In experiments on Zr3Co (Cmcm), the volume is 19.83 Å³/atom (diffraction). Zr3Co [Cmcm] was studied in LDA, where its cell volume per atom equals 18.4 A^3/atom.